Calculated properties

Formula; Symmetry; Case; measured; Functional; Remark; Result
Mo4S3Se5; Pm; As_{Se} center (site 2 of 5), 20% As; -; LAK; -; "calculated largest eigenvalue gap in the neighborhood of the Fermi level 0.385 eV; calculated electronic gap between occupied and empty levels 0.000 eV"
SnGeO4; Pnc2; -; -; DFT-PBE; -; "a 5.061 Å; length of lattice vector b 4.616 Å; unit-cell edge length c 5.630 Å"
zinc-blende BeS; F-43m; (110) surface, 5.2 Å film; -; HSE06@PBE; -; E_vac − E_CBM 3.9 eV
ilmenite-type CdTiO3(10-11); -; 17.4 Å film; -; DFT-r2SCAN; -; "mean distance to the closest neighbouring atom 1.937 Å; film thickness t from the outermost nuclear positions 16.81 Å; minimum interatomic distance 1.765 Å"
Mg2CdZnO4; P4/mmm; -; -; mBJ; -; "calculated largest eigenvalue gap in the neighborhood of the Fermi level 2.186 eV; calculated electronic gap between occupied and empty levels 2.186 eV"
Mg2SnSiN4; I-4; -; -; MACE-MPA-0 (machine-learned potential); -; volume 13 Å³ per atom
B2 RuAl(110); Pm-3m; 4.2 Å film; -; AM05; -; workfunction 4.6 eV
B1 YN; -; -; -; WC; -; K0 171 GPa
HfTi2N3; P-3m1; Se substituting for N (next to 3 Hf and 3 Ti), 16.7% Se; -; DFT-PBE; -; DOS near EF (about ±0.4 eV) 0.431 states/eV per atom
TiNiSi4(11-20); R-3m; 7.3 Å film; -; DFT-PBE; -; "mean distance to the closest neighbouring atom 2.349 Å; film thickness t from the outermost nuclear positions 5.563 Å; minimum interatomic distance 2.283 Å"
CdCl2; R-3m; sheet, 3 layers; -; HSE06+D3(BJ); -; ionization energy 8.9 eV
CdZnSSe; Pmm2; V_{S} (q = 0) center, 32-atom cell; Cd0.5Zn0.5S0.5Se0.5 (wurtzite, P63mc): band gap = 2.43 eV (film, 300 K, optical transmission); DFT-PBE; -; "calculated largest eigenvalue gap in the neighborhood of the Fermi level 1.410 eV; calculated electronic gap between occupied and empty levels 1.410 eV"
Sc2GaAlN4(110); P4/mmm; 4.3 Å film; -; MACE-MPA-0 (machine-learned potential); -; γ_surf 0.9 J/m²
TiTaCN; R3m; S_{C} center, 1 in 7; -; DFT-PBE; doubtful: it includes the strain energy of another functional's geometry; substitutional energy 1.6 eV
TiWAl6; Cmmm; -; -; DFT-r2SCAN; -; DOS near EF (about ±0.4 eV) 0.244 states/eV per atom
alpha-SnO; P4/nmm; sheet, 2 layers; SnO (P4/nmm): ionisation energy = 4.65 eV (film, p-type, measured in air, photoelectron spectroscopy in air); optB88-vdW; -; ionization energy 4.6 eV
Al4PAs3; Pmm2; Al_{P} (q = 0) center, under -2.4% of biaxial strain in the (001) plane, 32-atom cell; -; DFT-HSE06; doubtful; total spin magnetic moment of the cell 0.001 Bohr magnetons
Nb3CN2; Immm; -; -; DFT-PBE; -; DOS near EF (about ±0.2 eV) 0.409 states/eV per atom
Hf2Se3Te; P3m1; V_{Se} (q = 0) center (site 3 of 3), 24-atom cell, from the pure elements; -; DFT (LDA); doubtful: it includes the strain energy of another functional's geometry; formation energy 4.2 eV
CoAg(11-20); R-3m; 5.4 Å film; -; DFT-PBE; -; magnetic moment per atom 0.9 Bohr magnetons per atom
CoCuAl; P3m1; -; -; DFT-PBE; -; "a 2.664 Å; unit-cell edge length c 6.093 Å; density ρ 6.628 g/cc; mean distance to the closest neighbouring atom 2.498 Å; minimum interatomic distance 2.463 Å"
CaMgTe4; P21/c; -; -; DFT-r2SCAN; -; volume 33 Å³ per atom
Pb2HfTiO6; I4mm; -; -; DFT-PBE; -; maximum phonon frequency at Γ (simulation cell) 782.7 cm-1
HfTa2Mo2C5(110); C2/m; 11.9 Å film; -; r2SCAN+D3(BJ); -; workfunction 4.0 eV
Ca4PAsI2(010); C2/m; 8.7 Å film; -; PET-MAD-S 1.6 (machine-learned potential); -; γ_surf 0.7 J/m²
C14 TiFe2; -; Mn_{Ti} center, 25% Mn; -; DFT-PBE; doubtful; "a 4.742 Å; unit-cell edge length c 7.734 Å; mean dopant–neighbour distance over the 16 closest atoms 2.802 Å; ΔV/V (per-atom volumes) -1.301 %"
CaMn2PAs; P3m1; -; -; MACE-MPA-0 (machine-learned potential); without LO-TO splitting; maximum zone-center phonon frequency (no LO-TO splitting) 328 cm-1
CuAlAsI; R3m; sheet, 1 layer; -; PBE+D3(BJ); -; cleaving energy 0.6 J/m²
WMo2; Fmmm; -; -; DFT-PBE; -; "a 3.171 Å; length of lattice vector b 4.487 Å; unit-cell edge length c 13.44 Å; density ρ 13.05 g/cc; mean distance to the closest neighbouring atom 2.742 Å; minimum interatomic distance 2.739 Å"
zinc-blende ZnS(110); F-43m; 7.6 Å film; bulk ZnS (sphalerite, F-43m): band gap = 3.54 eV (298 K); DFT-HSE06; -; calculated band gap Eg 3.7 eV
PtCoO2 delafossite; -; Ga_{Co} center, 1 in 7; -; DFT-r2SCAN; -; DOS near EF (about ±0.4 eV) 0.183 states/eV per atom
Cs2Pb2Cl3Br3; Pmmm; -; -; DFT-PBEsol; -; volume 38 Å³ per atom